Task: estimate the r2SCAN meta-GGA result for Sr4As2HBr (R-3m).
Answer: formation energy -1.4 eV/atom

Q: What does HSE12s give for orthorhombic Ta2 V3 (Fmmm) (pressure: 12 GPa) (remark: without LO-TO splitting)?
A: The highest zone-center phonon is 302 cm-1.

Task: estimate the HSE06 hybrid DFT result for rhombohedral Cs1 Nb1 O3 (R3m).
Answer: theoretical smallest direct gap 5.049 eV

Q: What does DFT (PBEsol) give for La2Ni2SiAs (P-6m2)?
A: The elastic constant C33 is 141.6 GPa, the elastic constant C44 is 46.86 GPa, the Drude plasma energy (mean over directions) is 2.911 eV, the Drude plasma energy (in the basal plane) is 3.513 eV, the Drude plasma energy (along c) is 0.855 eV and the resistivity times mean free path, ρλ (mean over directions) is 24.69 10⁻¹⁶ Ω m².

In the lab, Cu1 N2 Ta1 (R-3m) shows a volume of 12.38 Å³/atom (293 K, diffraction).
Task: estimate the r2SCAN meta-GGA result for rhombohedral Cu1 N2 Ta1 (R-3m).
Answer: volume 11 Å³/atom

Q: What does HSE06+D3 give for TlCl2Br (Cm)?
A: The shortest distance from Tl to its first shell of neighbours is 2.595 Å and the longest distance from Tl to its first shell of neighbours is 2.731 Å.

As measured, Cs1 I3 Pb1 (Pnma) has a volume of 47.46 Å³/atom (295 K, diffraction).
Q: What does r2SCAN meta-GGA give for tetragonal Cs1 I3 Pb1 (I4/mcm)?
A: The volume is 49 Å³/atom.

Task: estimate the r2SCAN meta-GGA result for cubic K1 Li1 O6 Ta2 (Fm-3m) (remark: doubtful).
Answer: hole mass (harmonic mean over directions) 1.548 m_e

Task: estimate the DFT (PBEsol) result for rhombohedral Al2 Ga2 N5 Sc1 (R3m).
Answer: hole mass (harmonic mean over directions) 0.699 m_e

Task: estimate the HSE06 hybrid DFT result for trigonal As1 Ba1 Bi1 O6 (P312).
Answer: theoretical band gap 3.2 eV

Q: What does DFT (PBEsol) give for Zn3PdAg (C2/c)?
A: The density of states within about 0.2 eV of the Fermi level is 0.285 states/eV per atom.

Task: estimate the r2SCAN meta-GGA result for tetragonal Ag2 Pb1 Te4 Zn1 (I-4).
Answer: lowest optical phonon at the zone centre (negative if imaginary) 29.05 cm⁻¹

Q: What does r2SCAN meta-GGA give for CsMgBeBr5 (P1) (on the lattice of CsMgBeCl5)?
A: The theoretical band gap is 5.3 eV.

Q: What does r2SCAN meta-GGA give for L10 CoPt (P4/mmm) (+2% uniaxial strain along [001], other dimensions held)?
A: The mean distance to the nearest neighbour is 2.674 Å, the shortest distance from Pt to its first shell of neighbours is 2.674 Å and the longest distance from Pt to its first shell of neighbours is 2.682 Å.

Task: estimate the PET-OMat-S+D3(BJ) (machine-learned potential) result for monoclinic Bi1 S1 Sb1 Se1 Te1 (Cm) (-1% biaxial strain parallel to (100)).
Answer: volume 28 Å³/atom

Task: estimate the rev-vdW-DF2 result for trigonal C4 Hf1 Mo1 Si2 (P3m1) (+1% biaxial strain parallel to (0001)) (remark: doubtful: the average over energy may be far from the value at the Fermi level itself, and can even change the other way).
Answer: density of states within about 0.2 eV of the Fermi level 0.341 states/eV per atom